Computed values

Crystal & Space group & Case & Functional & Remark & V/N [Å³ per atom] & observed \\
\hline
InGa3Al2N6 & Cm & -1% uniaxial strain along [010] & PET-OMAD-S+D3(BJ) (machine-learned potential) & - & 11.4 & - \\
MoFe2Al & I4/mmm & - & PET-OMat-S (machine-learned potential) & - & 12.5 & - \\
orthorhombic AgCu$_3$Ni$_2$Sn$_2$ & Amm2 & - & DFT-LDA & - & 13.7 & - \\
tetragonal CrN & I4/mmm & - & MACE-MPA-0 (machine-learned potential) & - & 8.7 & CrN (Fm-3m): volume 8.92 Å³/atom (diffraction) \\
fcc Sn & - & - & DFT (PBEsol) & - & 26.5 & Sn (I41/amd): volume 27.05 Å³/atom (diffraction) \\
H2CdO2 & P-3m1 & +0.5% biaxial strain in the (0001) plane & MACE-MPA-0+D3(BJ) (machine-learned potential) & - & 10.2 & unstrained H2CdO2 (Cm): volume 9.85 Å³/atom (diffraction) \\
B2 AlCo & - & +0.75% uniaxial strain parallel to [001] & PET-MAD-S 1.6 (machine-learned potential) & - & 11.3 & - \\
tetragonal LaNiSi & I4$_1$md & - & PET-OMat-S (machine-learned potential) & - & 20.4 & - \\
trigonal SeTe$_3$W$_2$ & P$\bar{3}$m1 & under an applied pressure of 1 GPa & SevenNet-0+D3(BJ) (machine-learned potential) & - & 23.0 & - \\
orthorhombic CuInO & Cmme & under an applied pressure of 5 GPa & SevenNet-l3i5 (machine-learned potential) & doubtful: it relaxed to a cell whose proportions differ from the given one's by over 8% & 14.3 & - \\
LaB6 & Pm-3m & - & DFT (PBE) & - & 10.2 & volume 10.26 Å³/atom (diffraction) \\
CsB2C6 & Amm2 & -0.8% uniaxial strain along [010] & PET-OMat-S (machine-learned potential) & - & 15.8 & - \\
Ge2SSe3 & C2 & -0.8% uniaxial strain along [001] & DFT (PBE) & - & 28.5 & - \\
rock salt NV & - & - & DFT-LDA & - & 8.3 & volume 8.79 Å³/atom (diffraction) \\
CGe2Si7 & R3m & - & DFT (PBE) & - & 19.0 & - \\
orthorhombic Hf$_3$O$_8$Zr & Pmm2 & - & SevenNet-0 (machine-learned potential) & - & 21.3 & - \\
monoclinic InN$_2$Sc & C2/m & -0.8% (001) biaxial strain & DFT (PBE) & - & 12.2 & - \\
AgLi3H8N4 & I-4 & +1.5% biaxial strain in the (001) plane & MACE-MPA-0+D3(BJ) (machine-learned potential) & - & 8.9 & - \\
ZrTi3O8 & P2 & - & r2SCAN meta-GGA & - & 10.8 & - \\
orthorhombic Mo$_3$S$_8$W & Pmm2 & - & GFN1-xTB (tight binding) & doubtful: it relaxed to a cell whose proportions differ from the given one's by over 8% & 17.6 & - \\
wurtzite AlSb & P63mc & - & PBE+D3(BJ) & - & 29.2 & AlSb (F-43m): volume 28.86 Å³/atom (diffraction) \\
rhombohedral Mn$_3$Na$_2$O$_8$V & R$\bar{3}$m & under an applied pressure of 8 GPa & DFT (PBEsol) & - & 10.1 & - \\
tetragonal GaLuN$_3$Sc & I4mm & - & DFT (PBEsol) & - & 11.4 & - \\
γ′-GaNi$_3$ & - & - & CHGNet 0.3.0 (machine-learned potential) & - & 11.4 & - \\